HfTaMnFe (P4mm, #99) / r2SCAN / Ta quadrupolar coupling magnitude 267 MHz / frequency of the uppermost Ta NQR line 57.2 MHz / principal component of the electric field gradient at the manganese site 1.20 ×10²¹ V/m² / electric field gradient asymmetry η at the manganese nucleus 0.00 / Mn quadrupolar coupling magnitude 9.55 MHz / frequency of the uppermost Mn NQR line 2.86 MHz
Cs₂U(BO₃)₂ (R3̄m, #166) / r2SCAN+U shifted to the HSE06 gap / refractive index n (λ → ∞) 1.74 / optical dielectric constant 3.04 / real part of the complex refractive index at 589 nm 1.77 / birefringence Δn at long wavelengths 0.089 / refractive-index anisotropy at 589 nm 0.097 / Abbe's number 45
ZrTaAl4 (F-43m) / r2SCAN / volume 17 Å³/atom
Cu₄(NH₃)(CN₂)₂ (P6₃mc, #186) / r2SCAN / m*_DOS (electrons) 3.4 m_e / effective DOS N_c (T = 300 K) 1.6e+20 cm⁻³ / gap to the next-higher conduction band 0.00 eV / effective mass of holes 1.6 m_e / valence band DOS mass 2.7 m_e / N_V (300 K) 1.1e+20 cm⁻³
C₁₂H₁₂AgK₅N₂O₂₂S₄ (P1̄, #2) / r2SCAN+rVV10 / K 3p PDOS per atom integrated over occupied states 6.0 / centre of gravity of the occupied K 3p states with respect to the top of the valence band -11.61 eV / Ag 4d PDOS per atom integrated over occupied states 9.9 / centre of gravity of the occupied Ag 4d states with respect to the top of the valence band -1.40 eV / C 2p PDOS per atom integrated over occupied states 2.7 / centre of gravity of the occupied C 2p states with respect to the top of the valence band -5.10 eV
RbTlAgCl₃ (P2₁/m, #11) / r2SCAN+rVV10 / formation energy per atom -1.3 eV/atom
FeCu₆Zn₅ (Cmmm, #65) / r2SCAN / iron site moment 3.03 Bohr magnetons
CaNi₇O₁₂ (Im3̄, #204) / r2SCAN+U / intraband plasma frequency 2.75 eV / root-mean-square Fermi velocity 4.21 ×10⁵ m/s / λ × ρ_0 28.1 ×10⁻¹⁶ Ω m² / transport spin polarization P_t 100 %
AuScOSe (P222₁, #17) / r2SCAN shifted to the HSE06 gap / refractive index n (λ → ∞) 2.65 / optical dielectric constant 7.01 / real part of the complex refractive index at 589 nm 2.93 / birefringence Δn at long wavelengths 0.017 / refractive-index anisotropy at 589 nm 0.141 / direct absorption edge (α = 1 μm⁻¹) 2.43 eV
Ag₅Co₂F₁₂ (C2/m, #12) / r2SCAN+U / electron effective mass along [010] 33 m_e
Li3Tl3CdBr8 (R-3m) / r2SCAN+rVV10 / first-neighbor distance r(Li–Br) 2.76 Å / first-neighbor distance r(Cd–Br) 2.79 Å / first-neighbor distance r(Tl–Br) 3.27 Å
Fe3Zn (Cmmm) / r2SCAN / lightness in the CIE L*a*b* color space 81 / a* 0.00 / color parameter b* 7 / chroma in the CIE L*a*b* colour space 7
SrSn2 (P63mc) / r2SCAN / DOS(E_F) 0.071 per eV per atom
La₂Ag₃Al (Fmmm, #69) / r2SCAN / intraband plasma frequency 3.39 eV / root-mean-square Fermi velocity 3.67 ×10⁵ m/s / λ × ρ_0 17.0 ×10⁻¹⁶ Ω m² / ħω_p,min 3.19 eV / largest principal value of ω_p 3.50 eV / ρλ along the most favorable axis 15.2 ×10⁻¹⁶ Ω m²
CaIr₂GaP (P4/nmm, #129) / r2SCAN / theoretical energy gap 0.0 eV
cubic Laves phase TaCr₂ / r2SCAN / formation energy per atom 0.1 eV/atom; vs measured: formation enthalpy = -27 kJ/mol (at 298 K, from earlier thermochemical measurements)
ZnHfTeO6 (P-31c) / r2SCAN / Zn 3d PDOS per atom integrated over occupied states 10 / centre of gravity of the occupied Zn 3d states with respect to the top of the valence band -4.11 eV / Hf 5d PDOS per atom integrated over occupied states 1.6 / centre of gravity of the occupied Hf 5d states with respect to the top of the valence band -3.20 eV / Te 5s PDOS per atom integrated over occupied states 0.7 / centre of gravity of the occupied Te 5s states with respect to the top of the valence band -9.18 eV
Ca3Ga (P42/n) / r2SCAN / magnetisation μ_0M 0.085 T / spin polarization at the Fermi level 80 %
YHBrCl (R3m, #160) / r2SCAN+rVV10 / in-plane (ab) electron effective mass 2.0 m_e / c-axis electron effective mass 1.6 m_e
La₂Pt₃InSn₄ (P4̄m2, #115) / r2SCAN / volume 24 Å³/atom
C₁₇H₈Br₂O₃ (C2/c, #15) / HSE06 / theoretical energy gap 2.9 eV
MgNiIn (Fddd, #70) / r2SCAN / C11 167 GPa / C12 66.3 GPa / C13 49.6 GPa / C22 151 GPa / C23 39.8 GPa / C33 160 GPa
Rb₂HgFeBr₆ (C2/m, #12) / r2SCAN+U+rVV10 / m*_DOS (electrons) 0.40 m_e / effective DOS N_c (T = 300 K) 6.3e+18 cm⁻³ / energy separation to the next conduction band of the same spin 1.04 eV / effective mass of holes 1.1 m_e / valence band DOS mass 2.2 m_e / N_V (300 K) 8.3e+19 cm⁻³
Sr2Pd4AgSn3 (P-4m2) / r2SCAN / principal component of the electric field gradient at the strontium site -0.98 ×10²¹ V/m² / electric field gradient asymmetry η at the strontium nucleus 0.88 / Sr quadrupolar coupling magnitude 7.23 MHz / frequency of the uppermost Sr NQR line 1.13 MHz / principal component of the electric field gradient at the silver site 4.45 ×10²¹ V/m² / electric field gradient asymmetry η at the silver nucleus 0.00
Rh₂AuAl (P4/mmm, #123) / r2SCAN / mean Bader effective charge Q_B of Rh -0.98 e / mean Bader effective charge Q_B of Au -0.18 e / mean Bader effective charge Q_B of Al 2.14 e
LaY₂ScSe₆ (R3, #146) / r2SCAN+rVV10 / La 5d PDOS per atom integrated over occupied states 1.7 / La 4f PDOS per atom integrated over occupied states 0.2 / centre of gravity of the occupied La 4f states with respect to the top of the valence band -1.10 eV / Y 4d PDOS per atom integrated over occupied states 1.7 / Sc 3d PDOS per atom integrated over occupied states 1.5 / Se 4p PDOS per atom integrated over occupied states 4.7
Sc2MgPt4Zn (R-3m) / r2SCAN / electric field gradient asymmetry η at the zinc nucleus 0.00 / Zn quadrupolar coupling magnitude 0.715 MHz / frequency of the uppermost Zn NQR line 0.215 MHz
K₃YU₂S₆ (C2/m, #12) / r2SCAN+rVV10 / magnetisation μ_0M 0.22 T / spin polarization at the Fermi level 100 %
NaSr2ReO6 (P21/c) / r2SCAN / mean Bader effective charge Q_B of Na 0.87 e / mean Bader effective charge Q_B of Sr 1.65 e / mean Bader effective charge Q_B of Re 3.11 e / mean Bader effective charge Q_B of O -1.21 e
KTlAsSe₃ (Pmmn, #59) / r2SCAN+rVV10 / intraband plasma frequency 2.56 eV / root-mean-square Fermi velocity 10.6 ×10⁵ m/s / λ × ρ_0 79.4 ×10⁻¹⁶ Ω m² / ħω_p,min 0.21 eV / largest principal value of ω_p 4.42 eV / ρλ along the most favorable axis 26.6 ×10⁻¹⁶ Ω m²
CaHf(BO3)2 (R-3) / r2SCAN / incompressibility 125 GPa
LaMn₅Ge₃ (Cmcm, #63) / r2SCAN / La 5d projected DOS at the Fermi level (states/eV per La atom) 0.61 / La 4f projected DOS at the Fermi level (states/eV per La atom) 0.074 / Mn 3d projected DOS at the Fermi level (states/eV per Mn atom) 0.67 / Ge 4s projected DOS at the Fermi level (states/eV per Ge atom) 0.010 / Ge 4p projected DOS at the Fermi level (states/eV per Ge atom) 0.15